Computed values

Calculations on Sc2NiAl3 in R-3m with PBEsol+SOC yield a DOS near EF (about ±0.2 eV) of 0.781 states/eV per atom. With DFT-r2SCAN, we obtain for NiPtAl2 in P4/mmm (sheared by +4.5% between the [100] and [001] axes) a DOS near EF (about ±0.2 eV) of 0.401 states/eV per atom, an avg. Fermi velocity vF of 6.795 10⁵ m/s, an energy relative to the unstrained structure of 9.548 meV atom⁻¹ and a τ of 5.205 GPa. Calculations on MgLa2NiIn in P4/mmm (sheared by +4.5% between the [110] and [001] axes) with r²SCAN-L yield a DOS near EF (about ±0.2 eV) of 0.844 states/eV per atom. Calculations on Ga3SbN2As2 in Pm (cell parameters taken from Ga3AlN2As2) with DFT-r2SCAN yield a DOS near EF (about ±0.2 eV) of 0.226 states/eV per atom. With TM, we obtain for Ca2Fe2Ga2C in C2/m a DOS near EF (about ±0.2 eV) of 0.643 states/eV per atom, a near-EF spin polarization of -15.84 % and a maximum local spin moment of 0.558 Bohr magnetons. Calculations on Pd5In in Cmmm (sheared by +1.2% between the [010] and [100] axes) with optPBE-vdW yield a DOS near EF (about ±0.2 eV) of 0.904 states/eV per atom. Calculations on VMn2Si in P4/mmm (biaxially strained by +3% in the (001) plane, cell otherwise fixed) with WC yield a DOS near EF (about ±0.2 eV) of 0.758 states/eV per atom, an avg. Fermi velocity vF of 2.355 10⁵ m/s, a near-EF spin polarization of -72.37 %, a maximum local spin moment of 0.643 Bohr magnetons, a MAE (positive for easy axis) of -0.009 meV atom⁻¹ and a magnetocrystalline anisotropy constant K (K > 0 for an easy axis) of -0.118 MJ/m³. With DFT-r2SCAN, we obtain for Lu3CAs in Cmcm (cell parameters taken from Sc3CAs) a DOS near EF (about ±0.2 eV) of 0.611 states/eV per atom. Calculations on Pd7Ge in Fm-3m (+2.4% biaxial strain parallel to (001)) with rSCAN yield a DOS near EF (about ±0.2 eV) of 1.195 states/eV per atom. With r²SCAN-L, we obtain for LaZrPd6 in P4/mmm a DOS near EF (about ±0.2 eV) of 0.189 states/eV per atom. With vdW-DF2, we obtain for Ta3Zr2Fe2 in C2/m (-1.2% biaxial strain parallel to (001)) a DOS near EF (about ±0.2 eV) of 0.845 states/eV per atom. Calculations on Cu7Ag in P-6m2 with BLYP yield a DOS near EF (about ±0.2 eV) of 0.325 states/eV per atom. Calculations on Nb2VC in P63/mmc with r²SCAN-L yield a DOS near EF (about ±0.2 eV) of 0.690 states/eV per atom, a near-EF spin polarization of 24.51 % and a maximum local spin moment of 1.539 Bohr magnetons. Calculations on TaV4Mo in Cmmm with DFT-r2SCAN yield a DOS near EF (about ±0.2 eV) of 1.197 states/eV per atom, a G_Hill of 57.67 GPa, a Young's modulus E in the Hill approximation of 158.2 GPa, a ν_VRH of 0.371, a polycrystalline longitudinal elastic wave velocity vl of 5.548 km s⁻¹ and an aggregate shear-wave velocity VS of 2.509 km s⁻¹. With OFR2, we obtain for KRuO3 in R-3 (+3% biaxial strain parallel to (0001)) (remark: doubtful: the average over energy may be far from the value at the Fermi level itself, and can even change the other way) a DOS near EF (about ±0.2 eV) of 0.552 states/eV per atom. Calculations on Ca2CuAgCoO2S2 in I-4m2 with DFT-PBEsol yield a DOS near EF (about ±0.2 eV) of 0.475 states/eV per atom, a near-EF spin polarization of -74.09 % and a maximum local spin moment of 1.623 Bohr magnetons. With DFT-PBEsol, we obtain for Lu3PdNi2 in P4/mmm a DOS near EF (about ±0.2 eV) of 0.596 states/eV per atom. Calculations on Mn4C3O in R-3m with vdW-DF-C09 yield a DOS near EF (about ±0.2 eV) of 0.717 states/eV per atom, a near-EF spin polarization of -18.50 % and a maximum local spin moment of 2.707 Bohr magnetons. With DFT-r2SCAN, we obtain for PtCuPTe2 in Cmc21 (-1% biaxial strain parallel to (100)) a DOS near EF (about ±0.2 eV) of 0.189 states/eV per atom, an energy relative to the unstrained structure of 2.386 meV atom⁻¹ and an avg. in-plane stress (+ = tension) of -1.722 GPa. With DFT-r2SCAN, we obtain for NiAg5In4 in C2/m (+1.2% biaxial strain parallel to (001)) a DOS near EF (about ±0.2 eV) of 0.419 states/eV per atom and an avg. in-plane stress (+ = tension) of 1.095 GPa. Calculations on FeCoSi in P3m1 (+2% biaxial strain in the (11-20) plane, other dimensions held) with DFT-PBEsol yield a DOS near EF (about ±0.2 eV) of 0.592 states/eV per atom, a near-EF spin polarization of -7.88 %, a maximum local spin moment of 2.673 Bohr magnetons and an avg. in-plane stress (+ = tension) of 9.653 GPa. Calculations on FeMnPtAu5 in Pmm2 with MS-PBEl yield a DOS near EF (about ±0.2 eV) of 0.395 states/eV per atom, a near-EF spin polarization of -30.08 % and a maximum local spin moment of 4.098 Bohr magnetons. With DFT-PBEsol, we obtain for Cu2CdSnSe4 in Pmm2 a DOS near EF (about ±0.2 eV) of 0.097 states/eV per atom. Calculations on FeS in P-6m2 with MS-PBEl (remark: not the ground state) yield a DOS near EF (about ±0.2 eV) of 0.567 states/eV per atom, an avg. Fermi velocity vF of 2.606 10⁵ m/s, a near-EF spin polarization of -15.59 % and a maximum local spin moment of 3.439 Bohr magnetons. In experiments on FeS (P-62c), the ordered moment is 3.21 μB (for Fe). With DFT-HSE06, we obtain for GdCo2Ge2 in I4/mmm (on the lattice of NpCo2Ge2) (remark: doubtful: the cell isn't fully relaxed) a DOS near EF (about ±0.2 eV) of 0.225 states/eV per atom, a near-EF spin polarization of 6.53 % and a maximum local spin moment of 7.189 Bohr magnetons. Calculations on CuPbS3 in P21/m with rev-vdW-DF2 (remark: doubtful: the cell's symmetry or starting geometry may have kept it from a lower structure) yield a DOS near EF (about ±0.2 eV) of 0.546 states/eV per atom. With DFT-HSE06, we obtain for HfWSe4 in P2/m (+2.25% biaxial strain in the (001) plane) a DOS near EF (about ±0.2 eV) of 0.482 states/eV per atom. Calculations on Ca6Cd2N in Fm-3m (+1% biaxial strain parallel to (111)) with PBEsol+D3(BJ) yield a DOS near EF (about ±0.2 eV) of 0.830 states/eV per atom. With TASK, we obtain for YSc2Pd3 in P4/mmm (-1.6% biaxial strain in the (001) plane) a DOS near EF (about ±0.2 eV) of 0.551 states/eV per atom. Calculations on Co2PdSi2 in P4/mbm (+2.4% biaxial strain parallel to (100)) with LDA (VWN) yield a DOS near EF (about ±0.2 eV) of 0.570 states/eV per atom. With DFT-HSE06, we obtain for Hg4GeSTe4 in I4mm (cell parameters taken from Pb4GeSTe4) a DOS near EF (about ±0.2 eV) of 0.383 states/eV per atom. With DFT-r2SCAN, we obtain for CoPt2Ni5 in I4/mmm (under uniaxial strain of +1.5% in the [001] direction) a DOS near EF (about ±0.2 eV) of 1.022 states/eV per atom, a near-EF spin polarization of -65.92 % and a maximum local spin moment of 2.109 Bohr magnetons.